| compound | symmetry | case | functional | remark | result | measured |
|---|---|---|---|---|---|---|
| Ga₂SiGeO₆ | P31m | at 9 GPa | HSE06 | - | volume change -5.542 % | - |
| Cs₃KAg₂P₂ (cesium potassium silver phosphide) | Pm | - | rMGGAC | - | m_h* (harmonic average over directions) 1.981 m₀ | - |
| intermetallic ScAu₄Sn | F4̄3m | - | SevenNet-0 (machine-learned potential) | without LO-TO splitting | highest phonon wavenumber at q = 0 (without LO–TO splitting) 210 cm^-1 | - |
| Lu₂MnIr₄As₃ (lutetium manganese iridium arsenide) | P4̄m2 | - | PBEsol | not the ground state | volume 17 Å3/atom | - |
| Zr₄Se₃S | C2 | - | SCAN+rVV10 | - | volume 19 Å3/atom | - |
| Be₃Mg₂SSe₄ | R3m | - | PET-OMat-S (machine-learned potential) | - | elastic modulus C44 12.58 GPa; VRH Poisson's ratio 0.322; speed of sound (longitudinal, polycrystalline) 5.104 km s⁻¹; S-wave velocity of the polycrystalline material 2.615 km s⁻¹; θ_D from elastic constants 319.8 K | - |
| Sn₂GeTeSe₃ | P1 | P1 order with 46% unlike pairs | r2SCAN | - | volume 28 Å3/atom | - |
| intermetallic Ba₂Pd₂Ag | C2/c | - | r2SCAN | - | DOS within ~0.2 eV of E_F 0.409 states/eV per atom; arithmetic mean of the Voigt and Reuss shear moduli 16.76 GPa; VRH-averaged elastic modulus E 44.95 GPa; VRH Poisson's ratio 0.341; speed of sound (longitudinal, polycrystalline) 3.072 km s⁻¹; S-wave velocity of the polycrystalline material 1.508 km s⁻¹ | - |
| TiNi3SiGe | P-6m2 | at 4 GPa | LDA | - | DOS within ~0.2 eV of E_F 0.704 states/eV per atom | - |
| intermetallic Ti₄IrNi₃ | R3̄m | -0.8% biaxial strain in the (0001) plane | HSE06 | - | volume 14 Å3/atom | - |
| Pb₂MgMoO₆ (lead magnesium molybdenum oxide) | C2/m | - | HSE06 | - | strong-absorption onset (α = 10 μm⁻¹) 3.304 eV; 589 nm reflectivity 22.16 %; refractive index at 589 nm 2.779; imaginary part of the refractive index at 589 nm 0.000; refractive index at 193 nm 2.235; imaginary part of the refractive index at 193 nm 1.370 | - |
| MgZn2O3 | P3m1 | - | PBEsol | - | calculated smallest direct gap 1.159 eV | MgZn2O3 (alloy, P63mc): band gap = 3.99 eV (film, optical transmission) |
| Mg₂Co₅O₇ (magnesium cobalt oxide) | Imm2 | - | PBEsol+DMFT | - | maximum PM-phase persistent d-shell moment 2.827 μ_B; largest equal-time local magnetic moment of any d shell 2.857 μ_B | - |
| intermetallic VRu₈ | I4/mmm | on the lattice of VNi8 | r2SCAN | - | average nearest-neighbor distance 2.459 Å; ⟨d_NN⟩ (Ru site, 12-fold coordination) 2.469 Å | - |
| CaRb₂Se₂O₈ | R3̄m | -0.75% biaxial strain in the (0001) plane | DSH | - | calculated band-gap energy 8.6 eV | - |
| TiPtNi2Ge2 | P4mm | - | PBEsol | - | DOS within ~0.2 eV of E_F 1.074 states/eV per atom; arithmetic mean of the Voigt and Reuss shear moduli 35.74 GPa; VRH-averaged elastic modulus E 100.6 GPa; elastic modulus C11 218.8 GPa; elastic modulus C12 145.6 GPa; elastic modulus C13 161.8 GPa | - |